Calculated properties

compound	symmetry	case	measured	method	remark	calculated E_gap [eV]
ordered Mg0.75Cd0.25Ge2	R-3m	-	-	HSE06	-	0.0
VFe4AlSi2	R-3m	-	-	HSE06	-	1.4
BaAuO2	C2/m	-	-	rVV10	-	1.1
stannite-type CuMn2InSe4	I-42m	-	-	PBEsol+DMFT	-	1.0
CrPt5	P4/mmm	-	-	HISS	-	0.0
Cu2GaBS4	I-4	-	-	LC-ωPBE	-	7.8
HgTe	P3221	-	HgTe (F-43m): band gap 0.0 eV (300 K)	M08-SO	-	2.5
K2InBiCl6	R3	-	-	DD-r2SCANH	-	4.2
RuGa2	Fddd	-	band gap 0.36 eV (polycrystal, 95% dense, Arrhenius fit of resistivity above 500 K)	SCAN+rVV10	doubtful: the cell may not be fully relaxed	0.3
Y2Pt3RhAl2	P3m1	-	-	LDA	-	0.0
tetragonal Heusler Rh2FeSb	-	-	-	HISS	-	0.0
Ba3Bi2Se6	R-3m	at the lattice parameters of Sr3Bi2Se6	-	r2SCAN+rVV10	-	0.8
Cd2SnSiP4	I-42m	-	-	HSE06	-	1.0
Pb5SnS6	C2/m	-	-	HSE06	-	0.6
TaIr5	Cmmm	-	-	HSE06	-	0.0
Sc5Al2N7	R-3m	+0.5% biaxial strain parallel to (0001)	-	r2SCAN	-	0.7